Experimentally, bulk Sb2SeTe2 (R-3m) has a band gap of 0.34 eV (296 K, optical transmission). At the HSE06 level, a freestanding sheet of tetradymite-type Sb$_2$SeTe$_2$ (N = 3 layers) shows a theoretical lowest direct bandgap of 0.440 eV. At the PBEsol level, selenium substituting for nitrogen (SeN) in FeN in I$\bar{4}$m2, tetragonal (25% Se-doped, under +2.4% (001) epitaxial strain) shows an a-axis length of 3.032 Å, a c-axis lattice parameter of 4.592 Å, an average nearest-neighbor distance at the 4-coordinate dopant site of 2.244 Å and a relative change in mean atomic volume of 13.49 %. According to PBE, ordered Sn$_{0.25}$Si$_{0.25}$Ge$_{0.5}$(100) surface in C2/m, monoclinic (hydrogen-terminated film, 6.8 Å thick) has a z$_{max}$ − z$_{min}$ of the non-H nuclei in the slab of 4.332 Å and a d$_{min}$ (non-H atoms only) of 2.416 Å. According to optB88-vdW, a neutral oxygen vacancy (VO) (site 2 of 3) in KLaTi$_2$O$_6$ in P4/mmm, tetragonal (supercell size: 40 atoms) (remark: doubtful) has a M$_{tot}$ per cell of 0.447 μ_B and a maximum spin magnetic moment on a single atom of 0.048 μ_B. According to PBE, a (11$\bar{2}$0)-oriented slab of Cs$_2$O (roughly 8 Å in thickness, outermost Cs sites occupied by K) has a mean nearest-neighbour (NN) spacing of 2.539 Å, a vertical distance between the top and bottom atoms of 6.400 Å and a minimum distance d$_{min}$ from a substitution site to any atom in the rest of the slab of 2.432 Å. At the PBEsol level, Sn2GeSi in R3m shows an atomic volume of 27.7 Å3/atom. At the PBEsol level, Mn$_3$Fe$_3$SbP$_2$ in P$\bar{6}$, hexagonal (remark: doubtful: the cell and its end members may not have kept one structure) shows an alloy formation enthalpy from the P$\bar{6}$2m parent compounds MnFeP and MnFeSb of -26.20 meV/atom. According to SCAN, Bi$_2$O$_2$S(100) surface in I4/mmm, tetragonal (film 5.7 angstroms in thickness) has a vacuum work function of 4.51 eV.